Simulation summary

Within GGA-PBE, In3 Ni2 in P-3m1 (biaxial ε_∥ = -2%, (0001) plane) is found to have a lowest optical phonon at the zone centre (negative if imaginary) of 110.2 cm⁻¹.
HfWSi in F-43m was studied in MACE-MPA-0 (machine-learned potential), where its lowest optical phonon at the zone centre (negative if imaginary) equals 111.1 cm⁻¹.
Within rVV10, CdI2-type magnesium diiodide (biaxial ε_∥ = +0.8%, (0001) plane) is found to have a lowest optical phonon at the zone centre (negative if imaginary) of 62.55 cm⁻¹.
Within GGA-PBEsol, Mg2 O3 Zn1 in I4/mmm (+1.6% strain along [100], no Poisson relaxation) is found to have a lowest optical phonon at the zone centre (negative if imaginary) of 153.0 cm⁻¹.
Mn1 Ni6 Pd5 in P4/mmm was studied in MACE-MPA-0 (machine-learned potential), where its lowest optical phonon at the zone centre (negative if imaginary) equals 49.99 cm⁻¹.
Mo3 N2 in R-3m was studied in PET-MAD-S 1.6 (machine-learned potential), where its lowest optical phonon at the zone centre (negative if imaginary) equals -52.42 cm⁻¹.
Within PET-MAD-S 1.6 (machine-learned potential), As2 Bi1 P1 Zn3 in P-6m2 is found to have a lowest optical phonon at the zone centre (negative if imaginary) of -31.10 cm⁻¹.
Within GGA-PBEsol, Cd1 Hg2 Te4 Zn1 in P-42m is found to have a lowest optical phonon at the zone centre (negative if imaginary) of 18.53 cm⁻¹.
Si7 Sn1 in R3 (under 6 GPa pressure) was studied in LDA, where its lowest optical phonon at the zone centre (negative if imaginary) equals 57.20 cm⁻¹.
Within PBE+D3, antifluorite dilithium telluride is found to have a lowest optical phonon at the zone centre (negative if imaginary) of 270.4 cm⁻¹.
ferroelectric LiNbO3 in R3c (+1.5% biaxial strain in the (0001) plane) was studied in PET-MAD-S 1.6 (machine-learned potential), where its lowest optical phonon at the zone centre (negative if imaginary) equals 146.6 cm⁻¹.
fluorite-type Al2Cu in Fm-3m (-1% biaxial strain in the (001) plane) was studied in r²SCAN, where its lowest optical phonon at the zone centre (negative if imaginary) equals 273.5 cm⁻¹.
Within PET-MAD-S 1.6 (machine-learned potential), Mo1 O6 W1 in P4/nmm (biaxial ε_∥ = -0.5%, (110) plane) is found to have a lowest optical phonon at the zone centre (negative if imaginary) of -188.4 cm⁻¹.
Within PET-OMat-S (machine-learned potential), Fe2AsI in P-6m2 is found to have a lowest optical phonon at the zone centre (negative if imaginary) of 62.45 cm⁻¹.
Within GGA-PBEsol, CuPt-ordered Ga2PAs in R3m (biaxial ε_∥ = -1.5%, (11-20) plane) is found to have a lowest optical phonon at the zone centre (negative if imaginary) of 63.38 cm⁻¹.
Within PET-OMat-S (machine-learned potential), Ag5 Al1 La2 in R-3m is found to have a lowest optical phonon at the zone centre (negative if imaginary) of 13.69 cm⁻¹.
Hf1 Re1 Ta1 Zn1 in F-43m was studied in MACE-MPA-0 (machine-learned potential), where its lowest optical phonon at the zone centre (negative if imaginary) equals 116.5 cm⁻¹.
A sheet of SnSe (-1% biaxial strain in its plane) was studied in PET-OMat-S (machine-learned potential), where its lowest optical phonon at the zone centre (negative if imaginary) equals 45.11 cm⁻¹.
Within GGA-PBEsol, Ge1 O4 Si1 in Pmn2_1 (under +3% shear between [001] and [100]) is found to have a lowest optical phonon at the zone centre (negative if imaginary) of 177.3 cm⁻¹.
Bi1 O2 Rb1 in R-3m was studied in MACE-MPA-0 (machine-learned potential), where its lowest optical phonon at the zone centre (negative if imaginary) equals -80.91 cm⁻¹.
Si1 Sn1 in P6_3mc (-1% axial strain in the [1-100] direction) was studied in GGA-PBEsol, where its lowest optical phonon at the zone centre (negative if imaginary) equals 42.31 cm⁻¹.
Experimentally, CuAlO2 (R-3m) has an electronic permittivity of 3.6 (single crystal, along c, refractive index from interference fringes). Within GGA-PBEsol, 2H-copper(I) aluminate is found to have a lowest optical phonon at the zone centre (negative if imaginary) of 72.42 cm⁻¹, a mean electronic relative permittivity of 5.652, a long-wavelength refractive index (mean over directions) of 2.377 and a birefringence (extraordinary less ordinary index) of -0.348.
Within PET-OMAD-S (machine-learned potential), zinc germanium dinitride (ZnGeN2) in R-3m (biaxial ε_∥ = +1.5%, (10-10) plane) is found to have a lowest optical phonon at the zone centre (negative if imaginary) of 38.47 cm⁻¹.
Within GGA-PBEsol, In1 N3 Sc1 Y1 in P3m1 is found to have a lowest optical phonon at the zone centre (negative if imaginary) of 104.2 cm⁻¹.